| compound | symmetry | system | method | remark | highest-frequency Γ mode without LO–TO splitting [cm⁻¹] | measured |
|---|---|---|---|---|---|---|
| Mg4InGaSb2N8 | Pm | - | GGA-PBEsol | without LO-TO splitting | 704 | - |
| wurtz-stannite ZnAg₂SiS₄ | - | - | r2SCAN meta-GGA | without LO-TO splitting | 527 | - |
| monoclinic Zn₂HgCd₃Te₆ | Cm | (100)-plane biaxial strain: +1% | HSE06 hybrid DFT | without LO-TO splitting | 173 | - |
| tetragonal AlLiNa₂I₄ | I4/mmm | - | HSE06 hybrid DFT | without LO-TO splitting | 198 | - |
| cubic BiRu₂Mn | Fm3̄m | constrained to the MnRu₂Sb lattice | GGA-PBEsol | without LO-TO splitting | 233 | - |
| tetragonal Na₂GeN₂ | I4/mmm | (100)-plane biaxial strain: -1.5% | GGA-PBEsol | without LO-TO splitting | 972 | - |
| AgTlTe | Pnma | -0.8% biaxial strain in the (001) plane | GGA-PBEsol | without LO-TO splitting | 142 | - |
| pyrite-type platinum diantimonide | - | -2.25% biaxial (001) strain at constant perpendicular cell length | GGA-PBEsol | without LO-TO splitting | 212 | unstrained PtSb2 (Pa-3): highest zone-centre phonon 202 cm⁻¹ (single crystal, 295 K, far-infrared reflectivity) |
| TiV4W | F-43m | - | GGA-PBEsol | without LO-TO splitting | 401 | - |
| defect chalcopyrite cadmium indium telluride | - | at a pressure of 2 GPa | r2SCAN meta-GGA | without LO-TO splitting | 185 | CdIn2Te4 (I-42m) at ambient pressure: highest zone-centre phonon 169 cm⁻¹ (infrared reflectivity) |
| orthorhombic Al₃PSb₂ | Imm2 | (001)-plane biaxial strain: +4.5% | GGA-PBEsol | without LO-TO splitting | 390 | - |
| ZnAl2O4 spinel | Fd-3m | -1.5% uniaxial strain along [110] | GGA-PBEsol | without LO-TO splitting | 758 | unstrained ZnAl2O4 (Fd-3m): highest zone-centre phonon 758 cm⁻¹ (single crystal, Raman) |